MnPd2Ni (Pmm2, orthorhombic), [100]–[010] shear strain: +3.6% by PBEsol → magnetization M 1.16 Bohr magnetons per atom
Mg2PBr (R3m, rhombohedral) by PET-OMat-S+D3(BJ) (machine-learned potential) → elastic tensor component C44 7.78 GPa, ν (Hill average) 0.350
Li2BrCl (Imma, orthorhombic) by HSE06@PBE → calculated energy gap 6.46 eV
MgCoO2 (Pmn2_1, orthorhombic) by rigid-ion Morse (force field) (remark: not the ground state) → atomic volume 12.6 A^3/atom
Nb3MoS7Se (P3m1) by GFN1-xTB (tight binding) → atomic volume 16.8 A^3/atom
palladium ditelluride (Pa-3, cubic) by MACE-MPA-0 (machine-learned potential) → atomic volume 25.0 A^3/atom [measured: PdTe2 (P-3m1): volume = 23.90 Å³/atom (113 K, diffraction)]
cubic perovskite magnesium metatitanate by PBE+U → isotropic shear modulus μ (Hill approximation) 86.39 GPa, Young's modulus (Voigt–Reuss–Hill average) 223.5 GPa, elastic tensor component C11 328.3 GPa, elastic tensor component C12 106.1 GPa, elastic tensor component C44 72.94 GPa
HgZn4Se4Te (Imm2, orthorhombic), -1.2% isotropic strain within the (001) plane by PBE → atomic volume 25.8 A^3/atom